Computed values

calcium tin sulfide CaSn₂S₃ (I4/mmm, #139)
functional: r²SCANh
reflectance R at λ = 589 nm: 43.70 %
index of refraction at 589 nm: 4.397
Im(ñ) at 589 nm: 1.455
index of refraction at 193 nm: 1.777
Im(ñ) at 193 nm: 1.910

LiIn₂SbTe₂ (I-4m2, #119)
functional: DFT-PBEsol
hole effective mass (harmonic mean over directions): 0.144 m_0
shear modulus (VRH average): 13.13 GPa
Young's modulus (Voigt–Reuss–Hill average): 34.45 GPa
stiffness matrix element C11: 59.37 GPa
stiffness matrix element C12: 15.39 GPa

Ag₂CdSiSSe₃ (Cm, #8), biaxial ε_∥ = -1%, (001) plane
functional: DFT (r2SCAN)
strain energy per atom: 0.850 meV/atom
average in-plane stress (tensile positive): -0.551 GPa

B₅N₃PAs (Imm2, #44), biaxial ε_∥ = +4.5%, (100) plane
functional: DFT-PBEsol
average volume per atom: 8.8 Å³ per atom

CoSn₄ intermetallic (Ccce, #68), with the lattice vectors of AuSn₄
functional: DFT-PBEsol
electronic DOS in a window of about ±0.2 eV centered on the Fermi energy: 0.584 states/eV per atom

scandium indium nitride Sc₄InN₅ (I4/m, #87)
functional: hybrid DFT (HSE06)
average volume per atom: 11.5 Å³ per atom

LaAlSn intermetallic (P-6m2, #187)
functional: HISS
computed band gap: 0.00 eV

Pt2CuIn (Cmmm)
functional: DFT-PBEsol
remark: without LO-TO splitting
highest optical phonon frequency at Γ: 216 1/cm

Bi₂TlO₄F (C2/m, #12)
functional: PBE0
computed band gap: 3.33 eV

cesium lithium cadmium selenide CsLiCdSe₂ (I-4m2, #119)
functional: DFT (r2SCAN)
electron effective mass m*: 0.22 m_0

ReInAl₂ intermetallic (I4/mmm, #139)
functional: hybrid DFT (HSE06)
computed band gap: 0.00 eV

sodium calcium hafnium telluride Na₂CaHfTe₄ (P2/m, #10), pressurized to 6 GPa
functional: PET-MAD-S 1.6 (machine-learned potential)
average volume per atom: 26.4 Å³ per atom

Sn3Mg3Se5Te (P3m1)
functional: MACE-MPA-0 (machine-learned potential)
remark: without LO-TO splitting
highest optical phonon frequency at Γ: 274 1/cm

IrPt4 (I4/m)
functional: N12
average volume per atom: 14.9 Å³ per atom

MgHg₃Se₂Te₂ (Cmm2, #35)
functional: DFT (r2SCAN)
remark: doubtful
computed band gap: 0.25 eV

scandium tantalum oxide Sc₃TaO₇ (C222₁, #20)
functional: DFT (r2SCAN)
computed band gap: 3.97 eV

Mg₈Cu₂AlZn intermetallic (P422, #89), uniaxial [001] strain of +1%
functional: DFT-PBEsol
remark: without LO-TO splitting
highest optical phonon frequency at Γ: 302 1/cm

SrLaAu₂Sn₂ intermetallic (C2/m, #12)
functional: DFT (r2SCAN)
remark: doubtful: it relaxed to a cell whose proportions differ from the given one's by over 8%
average volume per atom: 27.8 Å³ per atom

Li₆S₂Se (I4/mmm, #139)
functional: PET-OMat-S (machine-learned potential)
shear modulus (VRH average): 29.35 GPa
Young's modulus (Voigt–Reuss–Hill average): 69.99 GPa
stiffness matrix element C11: 77.35 GPa
stiffness matrix element C12: 17.71 GPa
stiffness matrix element C13: 18.53 GPa
stiffness matrix element C33: 76.96 GPa

ZrTi₂Al₄ intermetallic (I4/mmm, #139)
functional: TM
formation energy: -0.45 eV atom⁻¹

MgVRu₂ intermetallic (P4/mmm, #123)
functional: DFT (r2SCAN)
electrical resistivity at 300 K: 16.7 uOhm cm

sodium zinc arsenide Na₄ZnAs₂ (R-3m, #166)
functional: PET-OMat-S (machine-learned potential)
average volume per atom: 27.4 Å³ per atom

Hf2ZrIn9 (Fmmm)
functional: SG4
formation energy: -0.22 eV atom⁻¹

AgSn (Pmma)
functional: DFT-PBEsol
electronic DOS in a window of about ±0.2 eV centered on the Fermi energy: 0.317 states/eV per atom
⟨v_F⟩: 10.84 10⁵ m/s
direction-averaged ω_p: 7.943 eV
direction-averaged resistivity scaling figure of merit (ρ_0λ): 9.934 10⁻¹⁶ Ω m²

Pd₂In₃ intermetallic (P-3m1, #164), uniaxial [0001] strain of +2.4%
functional: DFT-PBEsol
remark: doubtful: the k-mesh, or the interpolation on it, may be too coarse; without LO-TO splitting
highest optical phonon frequency at Γ: 179 1/cm

cesium potassium gallium iodide Cs₃KGaI₅ (P1, #1)
functional: hybrid DFT (HSE06)
computed band gap: 3.96 eV

molybdenum arsenide MoAs₂ (P-6m2, #187), with the lattice vectors of CrAs₂
functional: DFT-PBEsol
lowest optical-branch frequency at the BZ center (negative for an imaginary mode): 185.2 1/cm

lithium iodide LiI (P6₃/mmc, #194)
functional: r²SCAN+D3(BJ)-ATM
average volume per atom: 31.3 Å³ per atom
observed: LiI (Fm-3m): volume 27.00 Å³/atom (diffraction)

RhIn6 (P4/mmm)
functional: DFT (r2SCAN)
mass per unit volume: 7.867 g/cm3
mean distance to the closest neighbouring atom: 2.899 Å
a: 4.586 Å
c lattice constant: 7.945 Å
average distance from the Rh site to its 8 nearest neighbors: 2.761 Å

Cu₂GeO₂ (C2/c, #15)
functional: WC
computed band gap: 1.17 eV

Pt₂SO (Fmmm, #69)
functional: rSCAN
remark: doubtful: it includes the strain energy of another functional's geometry
mixing enthalpy with respect to P42/mmc PtS and P42/mmc PtO: 59.24 meV/atom

barium ruthenium gallium oxide Ba₂RuGaO₆ (Fm-3m, #225)
functional: MACE-MPA-0 (machine-learned potential)
remark: not the ground state; without LO-TO splitting
highest optical phonon frequency at Γ: 663 1/cm